YPdSb₂ (space group P4/nmm, tetragonal) by DFT (r2SCAN) => plasma frequency 4.51 eV, rms Fermi velocity 5.85 ×10⁵ m/s, resistivity times mean free path 15.4 ×10⁻¹⁶ Ω m², lowest plasma frequency 2.89 eV, highest plasma frequency 5.13 eV, resistivity times mean free path along best axis 12.1 ×10⁻¹⁶ Ω m²
β-ruthenium tetraphosphide by DFT (r2SCAN) => volume 16 Å³ per atom [experiment: volume = 15.44 Å³/atom (diffraction)]
tellurium trioxide (TeO₃) (space group Pnma, orthorhombic) by DFT (r2SCAN) => hole mass (along b) 1.9 m_e, hole mass (along a) 3.5 m_e, hole mass (along c) 5.9 m_e
SnCl₄·2H₂O (space group Pbcn, orthorhombic) by r2SCAN+rVV10 => hole mass (along b) 0.90 m_e, hole mass (along a) 12 m_e, hole mass (along c) 23 m_e
PtAl₂Br₈ (space group C2/m, monoclinic) by r2SCAN+rVV10 => electron mass (along b) 2.6 m_e, electron mass (at 8° from [101]) 13 m_e
Ag₂Hg₇P₈Br₆ (space group C2/m, monoclinic) by r2SCAN shifted to the HSE06 gap => refractive index at 589 nm (at 14° from c) 2.89, refractive index at 589 nm (at 25° from a) 3.04, refractive index at 589 nm (along b) 3.20
LaAlTe₃ (space group C2/m, monoclinic) by hybrid DFT (HSE06) => computed least direct gap 1.48 eV, computed band gap with spin-orbit coupling 1.21 eV, computed least direct gap with spin-orbit coupling 1.21 eV
PtAu₂Ga₆ (space group Immm, orthorhombic) by DFT (r2SCAN) => volume 18 Å³ per atom
ScTi₂V (space group P4/mmm, tetragonal) by DFT (r2SCAN) => volume 19 Å³ per atom
Ti₂Fe₂Ir₂GaAl (space group P4̄m2, tetragonal) by DFT (r2SCAN) => mean Bader basin volume (Ti) 8.6 Å³, mean Bader basin volume (Fe) 13.2 Å³, mean Bader basin volume (Ir) 22.7 Å³, mean Bader basin volume (Ga) 11.4 Å³, mean Bader basin volume (Al) 5.0 Å³
BaNiIrZn (space group R3m, rhombohedral) by DFT (r2SCAN) => resistivity times mean free path along worst axis 57.3 ×10⁻¹⁶ Ω m²
VHCl₄ (space group C2/c, monoclinic) by hybrid DFT (HSE06) => sizes of the largest moments within atomic spheres (V) 1.75 μB